Simulation summary

We ran r2SCAN on Ca₂BN₂Cl (Pnma, orthorhombic) and found that its crystallographic density Dx is 2.52 g/cm³, its energy above the convex hull of competing phases is -51 meV atom⁻¹ and its crystal binding energy relative to isolated atoms is 5.30 eV atom⁻¹. As measured, Ca2BN2Cl (orthorhombic) has a density of 2.523 g/cm³ (from X-ray cell).

When LiMnTiBr6 (C2) is calculated with r²SCAN+U+rVV10 (remark: the magnetic order is undecided), the total magnetic moment per atom is 0.7 Bohr magnetons per atom.

When Na₂N₃Br (P2₁/c, monoclinic) is calculated with r²SCAN+rVV10, the total magnetic moment per atom is 0.0 Bohr magnetons per atom.

We ran r2SCAN on Mn₃CuNaSe₄ (Cm, monoclinic) and found that its total magnetic moment per atom is 0.0 Bohr magnetons per atom.

When lithium metagermanate (C2/m, monoclinic) is calculated with evGW0 from PBE, the minimum vertical QP gap in eigenvalue-only self-consistent GW with fixed W (evGW0) is 7.72 eV. In experiments on Li2GeO3 (Cmc21), the optical gap is 6.0 eV.

We ran r²SCAN+rVV10 on Cu₁₀Gd₅Ge₃Si₇ (I4mm, tetragonal) and found that its crystallographic density Dx is 7.66 g/cm³, its energy above the convex hull of competing phases is 0 meV atom⁻¹, its crystal binding energy relative to isolated atoms is 4.96 eV atom⁻¹ and its electronic density of states at the Fermi level N(EF) is 0.25 per eV per atom.

When LaCdPb (P-62m) is calculated with r2SCAN, the atomic volume is 29 A^3/atom.

We ran PBE on Ir₂BaAs₂ (I4/mmm, tetragonal) and found that its enthalpy of formation is -0.6 eV atom⁻¹.